{"formula": "tetragonal Ag2Pt", "sg": "I4/mmm, No. 139", "xc": "SCAN", "volume [Å³/atom]": 16}
{"formula": "tetragonal AuCa2CuO4", "sg": "P4/mmm, No. 123", "xc": "MACE-MPA-0 (machine-learned potential)", "volume [Å³/atom]": 14}
{"formula": "trigonal GeSiSn", "sg": "P3m1, No. 156", "case": "biaxially strained by +1% in the (0001) plane", "xc": "r2SCAN", "volume [Å³/atom]": 26}
{"formula": "AgCuF6", "sg": "R-3", "case": "+2.4% biaxial strain in the (11-20) plane", "xc": "HSE06", "volume [Å³/atom]": 13}
{"formula": "orthorhombic KO3Ta", "sg": "Cmmm, No. 65", "xc": "SevenNet-l3i5 (machine-learned potential)", "volume [Å³/atom]": 14, "observed": "KO3Ta (Pm-3m): volume 12.69 Å³/atom (298 K, diffraction)"}
{"formula": "tetragonal AgCoTi", "sg": "I4mm, No. 107", "xc": "PET-OMat-S (machine-learned potential)", "volume [Å³/atom]": 15}
{"formula": "orthorhombic AlLaZn", "sg": "Imm2, No. 44", "xc": "N12", "volume [Å³/atom]": 22}
{"formula": "triclinic MgSSeTe2Tl2", "sg": "P1, No. 1", "xc": "LDA", "volume [Å³/atom]": 30}
{"formula": "cubic CdPb3S4", "sg": "Pm-3m, No. 221", "xc": "PBEsol", "volume [Å³/atom]": 24}
{"formula": "orthorhombic MoNSiW", "sg": "Pmm2, No. 25", "xc": "r2SCAN", "volume [Å³/atom]": 13}
{"formula": "Ba2Cd3AuGe4", "sg": "C222", "xc": "PET-MAD-S 1.6 (machine-learned potential)", "volume [Å³/atom]": 24}
{"formula": "hexagonal AlIrTi", "sg": "P-62m, No. 189", "xc": "LDA", "volume [Å³/atom]": 15}
{"formula": "cubic Ba2MgSr", "sg": "F-43m, No. 216", "xc": "MACE-MPA-0 (machine-learned potential)", "volume [Å³/atom]": 47}
{"formula": "trigonal AlAs2Y", "sg": "P3m1, No. 156", "xc": "PBEsol", "volume [Å³/atom]": 28}
{"formula": "rhombohedral MgSc2Te4", "sg": "R-3m, No. 166", "xc": "PET-MAD-S 1.6+D3(BJ) (machine-learned potential)", "volume [Å³/atom]": 29}
{"formula": "tetragonal Cu3Fe", "sg": "P4/mmm, No. 123", "xc": "LDA", "volume [Å³/atom]": 11}
{"formula": "ZnPb3S3Se", "sg": "R3m", "xc": "PBEsol", "volume [Å³/atom]": 24}
{"formula": "tetragonal Al2Co3Tl", "sg": "P4/mmm, No. 123", "xc": "LDA", "volume [Å³/atom]": 12}
{"formula": "monoclinic SiTiZn2", "sg": "C2/m, No. 12", "xc": "r2SCAN", "volume [Å³/atom]": 14}
{"formula": "tetragonal BeSb2Si", "sg": "I-42d, No. 122", "xc": "r2SCAN", "volume [Å³/atom]": 25}
{"formula": "tetragonal Al3Fe2Mn", "sg": "P4/mmm, No. 123", "xc": "rev-vdW-DF2", "volume [Å³/atom]": 12}
{"formula": "orthorhombic Al3AsPSb", "sg": "C222, No. 21", "xc": "PET-OMat-S (machine-learned potential)", "volume [Å³/atom]": 25}
{"formula": "tetragonal InPd7", "sg": "I4/mmm, No. 139", "xc": "AM05", "volume [Å³/atom]": 15}
{"formula": "CsCl-type AlY", "xc": "PBEsol", "volume [Å³/atom]": 23}
{"formula": "tetragonal AsBaCu2P", "sg": "I4mm, No. 107", "xc": "r2SCAN", "volume [Å³/atom]": 20}
{"formula": "Be2Cd2ZnHgS6", "sg": "Cm", "xc": "HSE06", "volume [Å³/atom]": 21}
{"formula": "orthorhombic AuCu3", "sg": "Pmmm, No. 47", "xc": "EAM (force field)", "volume [Å³/atom]": 13, "observed": "AuCu3 (Pm-3m): volume 13.08 Å³/atom (diffraction)"}
{"formula": "monoclinic Ge2H6KNa", "sg": "Pm, No. 6", "xc": "LDA", "volume [Å³/atom]": 13}
{"formula": "rhombohedral Ge7Sn3", "sg": "R3m, No. 160", "xc": "PET-OMAD-S (machine-learned potential)", "volume [Å³/atom]": 26}
{"formula": "orthorhombic Al6Ga3Hf2Zr", "sg": "Fmmm, No. 69", "case": "biaxially strained by +1.6% in the (001) plane", "xc": "r2SCAN", "volume [Å³/atom]": 18}
{"formula": "orthorhombic AsAu4Ca4P3", "sg": "Fmm2, No. 42", "xc": "r2SCAN", "volume [Å³/atom]": 21}
{"formula": "tetragonal Co2NiSc3", "sg": "P4/mmm, No. 123", "xc": "PBEsol", "volume [Å³/atom]": 15}